SrNdCoO4 (space group #107) was studied in DFT-PBEsol, where its maximum local spin moment equals 2.785 μB.
A neutral H interstitial defect in ordered Sn0.0625Ge0.8125Si0.125 (space group #156) (64-atom cell, from the pure elements) was studied in SevenNet-0 (machine-learned potential), where its defect formation enthalpy ΔHf equals 0.7 eV.
orthorhombic nickel germanide (space group #62) was studied in PET-OMAD-S (machine-learned potential), where its volume per atom equals 13 A^3/atom. As measured, it has a volume of 13.40 Å³/atom (diffraction).
Within DFT-PBE, a (11-20)-oriented GeSi2 surface (space group #156) (7.8 Å film, hydrogen-capped) is found to have an electron affinity (EA) of 3.4 eV.
Within hybrid DFT (HSE06), an isolated sheet of GeSb2STe3 (space group #160) (1 layer) (remark: doubtful) is found to have an electron affinity (EA) of 5.1 eV.
Within HSE06+D4, a (11-20)-oriented ordered Mg0.5Zn0.5Se surface (space group #156) (8.3 Å film) is found to have a calculated VBM–CBM gap of 3.3 eV.
Within PET-OMAD-S (machine-learned potential), a (11-20)-oriented δ′-niobium mononitride surface (4.4 Å film) is found to have a surface energy of 2.5 J m⁻².
GeSb2Se2Te2 (space group #166) was studied in DFT (r2SCAN), where its volume per atom equals 27 A^3/atom.